First-principles data

Q: What does DFT-HSE06 give for a neutral Cu vacancy in Ti6CuZn (space group P4/mmm) (32-atom cell, from the pure elements) (remark: doubtful: it includes the strain energy of another functional's geometry)?
A: The E_form is 2.7 eV.

Q: What does PBEsol+DMFT give for the (001) surface plane of Mn2Zn5 (space group C2/c) (thickness t = 10.2 Å) (remark: not the ground state)?
A: The largest screened d-shell local moment in the paramagnetic phase is 3.732 μ_B and the highest instantaneous on-site magnetic moment of the d electrons is 3.797 μ_B.

Q: What does DFT-r2SCAN give for a neutral Te vacancy in HfSeTe (space group C2/m) (36-atom cell, from the pure elements) (remark: doubtful: it includes the strain energy of another functional's geometry)?
A: The E_form is 2.9 eV.

Task: estimate the mBEEF result for the neutral hafnium vacancy (V_Hf) (site 2 of 4) in Hf4TaSSe9 (space group P1) (supercell size: 30 atoms) (remark: doubtful: the cell, or its vacuum, may be too small for this result).
Answer: N(E) within ~0.4 eV of EF 0.110 states/eV per atom

In the lab, undoped LaGaO3 (Pnma) shows a band gap of 4.4 eV.
Task: estimate the DFT-r2SCAN result for niobium incorporated on the lanthanum sublattice (Nb_La) in orthorhombic LaGaO3 (site fraction 1/8).
Answer: calculated width of the largest electronic gap close to EF 2.971 eV and calculated E_LUMO − E_HOMO 0.964 eV

Task: estimate the DFT-r2SCAN result for neutral hydrogen in an interstitial position (H_i) in ordered In0.25Ga0.5Al0.25Sb (space group I-42m) (32-atom cell, chemical potentials of the pure elements).
Answer: E_form 1.5 eV

Task: estimate the r2SCAN+D3(BJ) result for a free-standing 2D crystal of W2ReS5Se (space group Cm) (1 ML).
Answer: energy of cleavage 0.5 J/m²

Task: estimate the DFT-HSE06 result for the neutral gallium vacancy (V_Ga) (site 2 of 2) in In5Ga2As7 (space group P1) (28-atom cell, chemical potentials of the pure elements) (remark: doubtful: it includes the strain energy of another functional's geometry).
Answer: E_form 4.2 eV